Calculated properties

Calculations on the magnesium zinc hafnium oxide MgZnHf<sub>2</sub>O<sub>6</sub> (space group R3) (under biaxial strain of -1.6% in the (0001) plane) with HSE06@PBE yield a theoretical band gap of 6.59 eV.
With B3LYP, we obtain for zincblende MgO (constrained to the ZnO lattice) a theoretical smallest direct gap of 5.704 eV. Measurements on unstrained MgO (Fm-3m) find a band gap of 7.8 eV.
With GGA-PBEsol, we obtain for intermetallic Mn<sub>3</sub>Co<sub>2</sub>Al<sub>3</sub> (space group P-6m2) (remark: doubtful: it includes the strain energy of another functional's geometry) a formation energy of -0.14 eV per atom.
With SCAN, we obtain for the platinum nickel silicide PtNiSi<sub>2</sub> (space group Pmc2<sub>1</sub>) (ε = +3.6% along [010], all other strain components zero) a density of states within about 0.2 eV of the Fermi level of 0.281 states/eV per atom.